First-principles data

* L12 Ni3Sn in Pm-3m: r2SCAN volume per atom 13 Å³/atom; vs lab value: volume 13.03 Å³/atom (diffraction)
* Li7Cd4Al2P7 in P1: r2SCAN enthalpy of formation -0.7 eV per atom
* BaSr3S2F4 in Pm: HSE06 volume per atom 22 Å³/atom
* TmIr3B2 in P6/mmm: PBE density ρ 15.83 g/cm³, formation energy with respect to competing phases -39 meV per atom, Fermi-level density of states 0.33 per eV per atom
* FeCo3H in Pm-3m: PBE density ρ 8.39 g/cm³, formation energy with respect to competing phases 49 meV per atom, cohesive energy per atom 4.43 eV per atom, Fermi-level density of states 1.00 per eV per atom
* RuInGa2 in P42/mnm: r2SCAN density ρ 7.80 g/cm³, formation energy with respect to competing phases 55 meV per atom, cohesive energy per atom 3.88 eV per atom, Fermi-level density of states 0.05 per eV per atom
* orthorhombic LaRhO3: r²SCANh enthalpy of formation -2.4 eV per atom
* ZnOsS3 in Pmc21: r2SCAN enthalpy of formation -0.4 eV per atom